Task: estimate the r²SCAN0 result for Pb₂CaB₂Se₆ (space group C2/m).
Answer: calculated band-gap energy 2.38 eV

Q: What does PBEsol give for K₂ZrTaO₆ (space group Fm3̄m)?
A: The bulk modulus B_0 is 167 GPa.

Q: What does HISS give for TaV₂Rh₃Ni₆ (space group C2/m) ((100) biaxial strain, ε = +1.5%)?
A: The density of states within about 0.4 eV of the Fermi energy is 0.394 states/eV per atom.

Q: What does PET-OMAD-S+D3(BJ) (machine-learned potential) give for Al₂SeSCl₂ (space group Pm) ([010] axis strained uniaxially by -1.2%)?
A: The strain energy is 0.757 meV atom⁻¹ and the stress along the uniaxial loading direction (positive for tension) is -0.897 GPa.

In the lab, C10H7F2N3O (P-1) at ambient pressure shows a volume of 10.66 Å³/atom (294 K, diffraction).
Q: What does HSE06+D3 give for C₁₀H₇F₂N₃O (space group P1̄) (under 1.5 GPa)?
A: The atomic volume is 9.3 Å3/atom.

Q: What does PBEsol give for HfTiIr4Zn2 (space group I4mm)?
A: The density of states within about 0.4 eV of the Fermi energy is 0.346 states/eV per atom and the E_rel (reference: P4/mmm ordering, 100% unlike pairs) is 54.70 meV atom⁻¹.

Q: What does HSE06 give for Zr₆C₃N (space group C2)?
A: The atomic volume is 15.3 Å3/atom.

Q: What does rSCAN give for Pb₂HfSnO₆ (space group Fm3̄m)?
A: The effective mass of electrons is 0.30 mₑ.

Q: What does PET-OMat-S (machine-learned potential) give for MgRu4Ga3 (space group R-3m)?
A: The lowest zone-center optical phonon frequency (negative if imaginary) is 79.12 cm⁻¹.

Task: estimate the optPBE-vdW result for Ru2Co4Ag (space group R3m) (on the lattice of Ru2Co4Cu).
Answer: density of states within about 0.2 eV of the Fermi energy 1.294 states/eV per atom, spin polarisation near the Fermi level -21.56 % and maximum atom-resolved spin moment 1.543 Bohr magnetons

Task: estimate the r2SCAN result for ordered In₀.₅Ga₀.₅Te (space group I222) (under 1 GPa).
Answer: unit-cell edge length a 6.938 Å, length of lattice vector b 8.253 Å, c lattice constant 8.342 Å, density ρ 6.115 g/cm³, nearest-neighbor distance averaged over all atoms 2.870 Å and min. Ga–1NN distance 2.653 Å

Q: What does r2SCAN give for CoCuO₄ (space group I4₁md) (lattice parameters set to IrCuO₄ values)?
A: The net magnetization is 0.48 Bohr magnetons per atom.

Q: What does HSE06 give for Co6Al5Ga3 (space group Pm)?
A: The calculated band-gap energy is 0.00 eV.

Task: estimate the rVV10 result for C₁₄H₂₄Si₂ (space group C2/m) (under 1 GPa) (remark: doubtful).
Answer: m_h* (harmonic average over directions) 2.401 mₑ

Task: estimate the LDA result for MoSn₄S₁₀ (space group P3̄m1).
Answer: density of states within about 0.4 eV of the Fermi energy 0.201 states/eV per atom

Task: estimate the HSE06+BSE result for AgBC₄N₄ (silver tetracyanoborate) (space group P4̄3m) ([001] axis strained uniaxially by +1.6%).
Answer: binding energy E_b of the lowest-energy direct exciton 1.944 eV, excitation energy of the lowest-lying bright excitonic state 4.306 eV and index of refraction at 589 nm (excitons included) 1.711

Task: estimate the PBEsol result for TiV2Mn (space group Fm-3m) (remark: without LO-TO splitting).
Answer: highest-frequency Γ mode without LO–TO splitting 286 cm⁻¹

Q: What does PBEsol give for MgNb₅O₁₂ (space group C2)?
A: The formation energy is -2.55 eV atom⁻¹.

Task: estimate the sX-LDA result for RbNaPb₂Sb₂ (space group P3m1).
Answer: calculated minimum direct band gap 0.608 eV

Task: estimate the PET-MAD-S 1.6 (machine-learned potential) result for TiPo (space group P6₃/mmc) (remark: without LO-TO splitting).
Answer: highest-frequency Γ mode without LO–TO splitting 183 cm⁻¹

Q: What does PBEsol give for CrMn2Pd (space group Fm-3m) (remark: doubtful; without LO-TO splitting)?
A: The highest-frequency Γ mode without LO–TO splitting is 232 cm⁻¹.

Task: estimate the WC result for LiLaS2 (space group R-3m).
Answer: formation energy -1.87 eV atom⁻¹

Task: estimate the MACE-MPA-0 (machine-learned potential) result for ZnZrO₃ (zinc zirconate) (space group Pnma).
Answer: Hill-averaged shear modulus G_H 73.30 GPa, modulus of elasticity (Hill average) 192.2 GPa, Hill-averaged Poisson ratio 0.311, longitudinal sound speed in the polycrystalline material 6.846 km s⁻¹, v_t (polycrystal) 3.584 km s⁻¹ and elastic-constant Debye temperature T_D 522.7 K

Task: estimate the vdW-DF3-opt1 result for ZrGe (space group F-43m) (remark: doubtful: it includes the strain energy of another functional's geometry).
Answer: ΔE relative to Pnma 1106 meV atom⁻¹